Compound & Space group & Case & Theory & Result & lab value \\
\hline
gallium antimonide & P63/mmc & - & PET-OMat-S (machine-learned potential) & shear modulus (Hill average) 8.00 GPa; Young's modulus (Hill average) 22.89 GPa; energy relative to the wurtzite structure 204.8 meV/atom & GaSb (cubic, F-43m): Young's modulus 76 GPa (298 K); GaSb (phase not stated): shear modulus 34.2 GPa (isotropic average) \\
C15 Pt2Sr & - & on the lattice of BaPt2 & DFT-r2SCAN & Poisson's ratio (Hill average) 0.306; longitudinal speed of sound in a polycrystal 3.388 km/s; transverse speed of sound in a polycrystal 1.793 km/s; elastic Debye temperature 214.4 K & - \\
Se4TiW & P-3m1 & - & PBE+D3(BJ) & volume 20.4 Å³ per atom & - \\
CdI2-type tin diselenide & - & - & PBE+D3(BJ) & volume 25.6 Å³ per atom & volume 25.64 Å³/atom (diffraction) \\
ψ-Au3In2 & - & +2.4% biaxial strain in the (0001) plane, other dimensions held & DFT-PBE & calculated band gap 0.00 eV & - \\
O6Pb2SnTi & P4mm & - & GW (G₀W₀@PBE) & calculated band gap 2.44 eV & - \\
AlGa3In2N6 & P31m & - & DFT-PBE & mean electron mass 0.15 electron masses & - \\
Li2NbO6Ta & R-3 & +2.4% uniaxial strain along [0001] & DFT (LDA) & lattice constant a 5.063 Å; lattice constant c 13.97 Å; density 6.166 g/cm³; mean distance to the nearest neighbour 1.955 Å; shortest distance from Nb to its first shell of neighbours 1.972 Å; longest distance from Nb to its first shell of neighbours 1.972 Å & - \\
CuGeIn2O6 & P-6m2 & +2.4% biaxial strain in the (0001) plane & DFT-r2SCAN & lattice constant a 3.519 Å; lattice constant c 11.14 Å; density 6.419 g/cm³; mean distance to the nearest neighbour 1.945 Å; shortest distance from O to its first shell of neighbours 1.780 Å; longest distance from O to its first shell of neighbours 2.122 Å & - \\
AuInSn2 & P-6m2 & - & MACE-MPA-0 (machine-learned potential) & energy of formation -0.06 eV per atom & - \\
CdZnS2 & P3m1 & - & Stillinger-Weber (force field) & volume 22.2 Å³ per atom & - \\
HgAlO2 & R-3m & - & rSCAN & density of states within about 0.2 eV of the Fermi level 0.358 states/eV per atom; mean Fermi velocity 3.693 10⁵ m/s & - \\
SnSi4C5 & P3m1 & +2% uniaxial strain along [0001], other dimensions held & GFN1-xTB (tight binding) & energy relative to the unstrained cell 5.973 meV/atom; uniaxial stress, positive in tension 8.056 GPa & - \\
Be2Cd3S4Te & I-4m2 & - & DFT-r2SCAN & energy of formation -0.76 eV per atom & - \\
hexagonal AlPdY & P-62m & - & WC & density of states within about 0.2 eV of the Fermi level 0.684 states/eV per atom & - \\
CoMn & P-6m2 & - & DFT-PBE & density of states within about 0.2 eV of the Fermi level 1.274 states/eV per atom; mean Fermi velocity 3.221 10⁵ m/s & - \\